Computed values

1. orthorhombic HfO<sub>8</sub>Si<sub>2</sub>Ti [Pmmm]: GLLB-SC theoretical direct band gap 3.522 eV
2. rhombohedral ordered Si<sub>2.5</sub>Ge<sub>0.5</sub>C<sub>2</sub> [R3m]: LDA ΔE<sub>f</sub> -0.02 eV per atom
3. orthorhombic indium oxide (In<sub>2</sub>O<sub>3</sub>) [Pnma]: optB88-vdW (remark: doubtful: the gap is so narrow that the bands may be crossed or inverted) theoretical VBM–CBM gap 0.12 eV [measured: In2O3 (phase not stated): optical gap = 3.7 eV (direct)]
4. PdSe [P63/mmc], -1% uniaxial strain along [0001]: r2SCAN mean Fermi speed 4.581 10⁵ m/s, E<sub>strained</sub> − E<sub>unstrained</sub> 0.588 meV per atom, σ (uniaxial, tension positive) -0.974 GPa
5. hexagonal gallium(II) sulfide, +1.5% [1-100] uniaxial strain, lateral dimensions fixed: PBE+D3(BJ) lowest Γ-point phonon frequency excluding acoustic modes (imaginary reported as negative) 20.30 cm^-1, average high-frequency dielectric constant 6.466, long-wavelength index of refraction (isotropic average) 2.543 [measured: unstrained GaS (P63/mmc): refractive index = 2.715 (at 633 nm); unstrained GaS (hexagonal, P63/mmc): electronic permittivity = 5.3 (along c)]
6. Heusler MnNi<sub>2</sub>Sn [Fm-3m]: PBEsol ΔE<sub>f</sub> -0.17 eV per atom [measured: formation enthalpy = -119 kJ/mol, or -0.308 eV per atom (give or take 0.03, by high-temperature direct reaction calorimetry)]
7. rhombohedral AgLaTe<sub>2</sub> [R-3m]: SevenNet-0 (machine-learned potential) cell volume per atom 31.5 Å3/atom
8. bismuth selenide (Bi<sub>2</sub>Se<sub>3</sub>), nanosheet, in-plane strain: +2%, biaxial: HSE06 conduction band minimum below the vacuum level 5.27 eV
9. beta-tridymite silica [P6<sub>3</sub>/mmc], ε_[0001] = +1.6%, uniaxial: PBEsol E<sub>strained</sub> − E<sub>unstrained</sub> 2.681 meV per atom, σ (uniaxial, tension positive) 3.279 GPa
10. cubic platinum monogermanide (PtGe) [F-43m]: PBE cell volume per atom 22.5 Å3/atom [measured: PtGe (Pnma): volume = 16.08 Å³/atom (diffraction)]
11. CaMnO3 [Pnma], spins ferromagnetic: PBE0 theoretical VBM–CBM gap 2.49 eV [measured: CaMnO3 (Pnma): optical gap = 1.55 eV (at room temperature, from the onset of optical conductivity)]
12. MnSbS3 [R-3], -0.8% biaxial strain in the (0001) plane: vdW-DF-C09 magnetization M 0.00 μB per atom
13. tetragonal AgCuF<sub>6</sub>V [P4<sub>2</sub>nm]: PBE+U maximum local spin moment 1.840 μB
14. ferroelectric sodium nitrite: HSE06@PBE theoretical VBM–CBM gap 4.40 eV [measured: optical gap = 3.14 eV (293 K)]
15. hexagonal C<sub>3</sub>Ga<sub>3</sub>Sc [P-6m2]: LDA ΔE<sub>f</sub> 0.63 eV per atom
16. CuO [P42/mmc], +2% uniaxial strain along [100]: PBEsol electronic DOS in a window of about ±0.2 eV centered on the Fermi energy 0.538 states/eV per atom, mean Fermi speed 3.063 10⁵ m/s, E<sub>strained</sub> − E<sub>unstrained</sub> 1.768 meV per atom, σ (uniaxial, tension positive) 3.043 GPa